Computed values

Crystal; Space group; Case; lab value; Functional; Remark; Result
triclinic Na₆NiB₄O₁₀; P1̄; -; -; PBE+U; -; maximum site-projected spin moment 1.760 μ_B
orthorhombic Na₃Ca₂VO₆; Fddd; -; -; r²SCAN; -; maximum site-projected spin moment 0.000 μ_B
cubic Ce₂CoZrO₆; Fm3̄m; -; -; HSE06; -; maximum site-projected spin moment 1.010 μ_B
tetragonal BaMn₂Sb₂; I4/mmm; -; ordered moment 3.83 μB (for Mn, at 6 K, by neutron diffraction, on a single crystal); PBEsol; -; maximum site-projected spin moment 3.512 μ_B
rhombohedral BaMn₂HfO₆; R3; -; -; r²SCAN; -; maximum site-projected spin moment 4.430 μ_B
tetragonal Na₂Mn₂AsSb; P4mm; -; -; LDA; -; maximum site-projected spin moment 3.889 μ_B
Li3CuF6; Pna21; -; -; HSE06; -; maximum site-projected spin moment 1.202 μ_B
Mn2STe; P-6m2; +1.2% shear strain between [11-20] and [0001]; -; PBE; -; "maximum site-projected spin moment 3.928 μ_B; ΔE vs. the undeformed cell 0.127 meV atom⁻¹; shearing stress (τ) 0.183 GPa"
orthorhombic RbTiSSe; Pmm2; in the KTiSSe lattice; -; HSE06; -; maximum site-projected spin moment 0.787 μ_B
Mn₂AsPS₆; -; 2D slab, strained +3% along both in-plane axes; -; SCAN; -; maximum site-projected spin moment 4.080 μ_B
LiCoNbO4; P4322; -; -; PBEsol; doubtful; maximum site-projected spin moment 2.440 μ_B
tetragonal CeCu₂Ge₂; I4/mmm; -; ordered moment 1.04 μB (tetragonal, single crystal, for Ce, 1.5 K, neutron diffraction); r²SCAN; -; maximum site-projected spin moment 0.881 μ_B
monoclinic chromium difluoride; P2₁/c; -; ordered moment 3.96 μB (distorted rutile, for Cr); r²SCAN0; -; maximum site-projected spin moment 3.789 μ_B
O3-type NaCrS2; R-3m; -1% biaxial strain in the (0001) plane; unstrained NaCrS2 (R-3m): ordered moment 2.48 μB (for Cr, powder neutron diffraction); PBEsol; -; "maximum site-projected spin moment 2.874 μ_B; ΔE vs. the undeformed cell 1.808 meV atom⁻¹; average in-plane stress (tensile positive) -1.554 GPa"
rhombohedral Li₈VO₆; R3̄; -; -; r²SCAN; -; maximum site-projected spin moment 0.998 μ_B
orthorhombic Na₂ScFeF₇; Imma; -; -; PBE+U; -; maximum site-projected spin moment 3.780 μ_B
cubic titanium; Im3̄m; -; -; LAK; -; maximum site-projected spin moment 1.040 μ_B
MnBi₂Te₄; -; 2D slab; -; RPBE; -; maximum site-projected spin moment 4.141 μ_B
tetragonal Mg₂MnAs₂O₉; I4cm; -; -; r²SCAN; -; maximum site-projected spin moment 2.490 μ_B
monoclinic Y₂FeCoO₆; P2₁/c; -; -; PBE+U; -; maximum site-projected spin moment 4.220 μ_B
monoclinic chromium dibromide; C2/m; under 6 GPa; -; LDA; "not the ground state; doubtful"; maximum site-projected spin moment 3.260 μ_B
rhombohedral Gd₃CoAu₅; R3̄; -; -; PBE+U; -; maximum site-projected spin moment 6.950 μ_B
GdAgAl3; I4mm; -; -; PBEsol; -; maximum site-projected spin moment 6.812 μ_B
monoclinic MnZnP₄; P2₁/c; -; -; PBE; -; maximum site-projected spin moment 3.940 μ_B
V₃GeSe₈; -; 2D slab, strained +1.2% along both in-plane axes; -; PBE; -; "maximum site-projected spin moment 0.880 μ_B; ΔE vs. the undeformed cell 2.164 meV atom⁻¹; avg. in-plane σ2D (tension > 0) 0.846 N/m"
tetragonal LiFeF₄; I4₁/amd; under 2.5 GPa; -; PBE; not the ground state; maximum site-projected spin moment 3.816 μ_B
Ti2CoCu; P4/mmm; +6.75% shear strain between [100] and [001]; -; BLYP; doubtful; maximum site-projected spin moment 0.001 μ_B
orthorhombic La₂Mn₂O₇; Cmc2₁; -; -; PBE+U; -; maximum site-projected spin moment 3.130 μ_B
CdMnTe2; P3m1; -; -; PW91; not the ground state; maximum site-projected spin moment 4.253 μ_B
trigonal Ce₂YScO₆; P3m1; under 2 GPa; -; LAK; -; maximum site-projected spin moment 0.988 μ_B
Na2Mn3AsO8; R-3m; -; -; r²SCAN; -; maximum site-projected spin moment 3.780 μ_B
tetragonal TiCoCuSb; I4₁/amd; -; -; PBE; -; maximum site-projected spin moment 1.230 μ_B